Computed values

Crystal; Symmetry; System; expt.; Method; Result
MgZnSSe; #160; -; -; r2SCAN; "a-axis lattice constant 4.002 Å; length of lattice vector c 39.37 Å; crystallographic density Dx 3.662 g/cm³; average distance from each atom to its closest neighbor 2.417 Å; distance from zinc to the closest atom in its first coordination shell 2.336 Å; distance from Zn to its farthest first-shell neighbor 2.458 Å"
Sr2TeBr2; #164; -; -; r2SCAN+D3(BJ); "a-axis lattice constant 4.824 Å; length of lattice vector c 8.703 Å; crystallographic density Dx 4.380 g/cm³; average distance from each atom to its closest neighbor 3.129 Å; average distance d_avg from Br to the 3 nearest atoms 3.068 Å"
GeSi4C4Sn; P3m1; -; -; PBEsol; "a-axis lattice constant 3.267 Å; length of lattice vector c 14.08 Å; crystallographic density Dx 4.489 g/cm³; average distance from each atom to its closest neighbor 1.944 Å"
V2MoFe; #225; -; -; r2SCAN; "a-axis lattice constant 5.903 Å; crystallographic density Dx 8.193 g/cm³; average distance from each atom to its closest neighbor 2.556 Å"
Pd9CdIn2; P-3m1; -; -; r2SCAN; "a-axis lattice constant 5.652 Å; length of lattice vector c 6.920 Å; crystallographic density Dx 11.27 g/cm³; average distance from each atom to its closest neighbor 2.812 Å"
ε-tantalum mononitride; #189; -; a = 5.191, c = 2.906 Å (ε, hexagonal), density 13800 kg/m³ (ε, hexagonal); r2SCAN; "a-axis lattice constant 5.201 Å; length of lattice vector c 2.909 Å; crystallographic density Dx 14.25 g/cm³; average distance from each atom to its closest neighbor 2.082 Å; distance from tantalum to the closest atom in its first coordination shell 2.040 Å; distance from Ta to its farthest first-shell neighbor 2.164 Å"
Sr2HfS4; #55; uniaxial strain ∥ [010]: +0.5%; -; r2SCAN; "a-axis lattice constant 7.324 Å; length of lattice vector b 12.00 Å; length of lattice vector c 3.987 Å; crystallographic density Dx 4.567 g/cm³; average distance from each atom to its closest neighbor 2.660 Å; distance from sulfur to the closest atom in its first coordination shell 2.508 Å"
CdBe7S5Se3; #156; ε_biax = +1.5% in the (0001) plane; -; r2SCAN; "a-axis lattice constant 3.644 Å; length of lattice vector c 23.73 Å; crystallographic density Dx 3.485 g/cm³; average distance from each atom to its closest neighbor 2.169 Å; distance from beryllium to the closest atom in its first coordination shell 2.084 Å; distance from Be to its farthest first-shell neighbor 2.243 Å"
Cu3Au-type HfIr3; -; -; a = 3.935 Å (L1_2); r2SCAN; "a-axis lattice constant 3.942 Å; crystallographic density Dx 20.47 g/cm³; average distance from each atom to its closest neighbor 2.787 Å; average distance d_avg from Hf to the 12 nearest atoms 2.787 Å"
CdHgS2; #115; at 4 GPa; -; HSE06; "a-axis lattice constant 4.099 Å; length of lattice vector c 11.55 Å; crystallographic density Dx 6.454 g/cm³; average distance from each atom to its closest neighbor 2.505 Å; distance from cadmium to the closest atom in its first coordination shell 2.499 Å; distance from Cd to its farthest first-shell neighbor 2.500 Å"
CaMg2Sb2; #164; at 6 GPa; "CaMg2Sb2 (Al2CaSi2 type, P-3m1) at ambient pressure: density 3.95 g/cm³ (direct density measurement); CaMg2Sb2 (CaAl2Si2 type, trigonal, P-3m1) at ambient pressure: a = 4.66, c = 7.58 Å (literature diffraction)"; PBEsol; "a-axis lattice constant 4.494 Å; length of lattice vector c 7.117 Å; crystallographic density Dx 4.431 g/cm³; average distance from each atom to its closest neighbor 2.826 Å; distance from magnesium to the closest atom in its first coordination shell 2.760 Å; distance from Mg to its farthest first-shell neighbor 2.827 Å"
BaYAgTe3; Cmcm; -; a = 4.477, b = 14.856, c = 11.336 Å (diffraction, on the paper's own axes); r2SCAN; "a-axis lattice constant 4.531 Å; length of lattice vector b 15.11 Å; length of lattice vector c 11.50 Å; crystallographic density Dx 6.048 g/cm³; average distance from each atom to its closest neighbor 2.966 Å"
FePdPt2; #123; -; -; r2SCAN; "a-axis lattice constant 3.886 Å; length of lattice vector c 3.865 Å; crystallographic density Dx 15.72 g/cm³; average distance from each atom to its closest neighbor 2.741 Å; distance from iron to the closest atom in its first coordination shell 2.741 Å; distance from Fe to its farthest first-shell neighbor 2.748 Å"
PdCu4Sb; F-43m; at 4 GPa; -; r2SCAN; "a-axis lattice constant 6.854 Å; crystallographic density Dx 9.949 g/cm³; average distance from each atom to its closest neighbor 2.556 Å; distance from copper to the closest atom in its first coordination shell 2.414 Å; distance from Cu to its farthest first-shell neighbor 2.433 Å; relative change in volume ΔV/V0 -2.668 %"
In4GaP4Sb; #44; at 4.5 GPa; -; HSE06; "a-axis lattice constant 4.109 Å; length of lattice vector b 4.111 Å; length of lattice vector c 29.23 Å; crystallographic density Dx 5.209 g/cm³; average distance from each atom to its closest neighbor 2.494 Å; distance from antimony to the closest atom in its first coordination shell 2.703 Å"
Al3GaSb2Bi2; #42; uniaxial strain ∥ [010]: -3%; -; HSE06; "a-axis lattice constant 8.851 Å; length of lattice vector b 8.576 Å; length of lattice vector c 12.69 Å; crystallographic density Dx 5.603 g/cm³; average distance from each atom to its closest neighbor 2.677 Å; distance from aluminum to the closest atom in its first coordination shell 2.660 Å"